First-principles data

crystal & symmetry & system & method & remark & result & observed \\
\hline
alpha-tin monosulfide & Pnma, orthorhombic & ε_[010] = -2.25%, uniaxial & LDA & doubtful: it relaxed to a cell whose proportions differ from the given one's by over 8%; without LO-TO splitting & highest optical phonon frequency at Γ 272 cm^-1 & - \\
BaSrPtI & P21/m & - & r2SCAN+SOC & - & volume 35 A^3/atom & - \\
GaAl2P3 & Imm2 & +3% biaxial strain in the (001) plane, other dimensions held & AM05 & - & theoretical energy band gap 1.5 eV & - \\
stannite Ag2S4SiZn & - & - & HSE06 & - & theoretical energy band gap 2.4 eV & Ag2S4SiZn (Pc): optical gap = 3.28 eV (at an unstated temperature, by diffuse reflectance spectroscopy) \\
Ga2Al2BAs5 & R3m & +0.5% biaxial strain in the (10-10) plane & r2SCAN & - & unit-cell parameter c 48.20 Å; volumetric mass density 4.533 g/cm^3; average nearest-neighbor distance 2.338 Å; minimum first-shell coordination distance d_min of As 2.069 Å; longest As bond length in the first coordination shell 2.478 Å; strain along the (10-10) plane normal -0.303 % & - \\
Ba2Ag6AlGa3 & P-6m2 & - & PET-OMat-S (machine-learned potential) & - & minimum optical phonon frequency ω_min at the Γ point (imaginary modes negative) 55.81 cm^-1 & - \\
Se3TeV2 & P-6m2, hexagonal & - & PBEsol+SOC & - & density of states within about 0.4 eV of the Fermi energy 0.551 states/eV per atom; maximum site-projected spin moment 0.954 μB; highest atom-resolved orbital moment mL in absolute value 0.014 μB & - \\
HfPtS8Ti2 & P3m1, trigonal & - & LDA & - & theoretical energy band gap 0.0 eV & - \\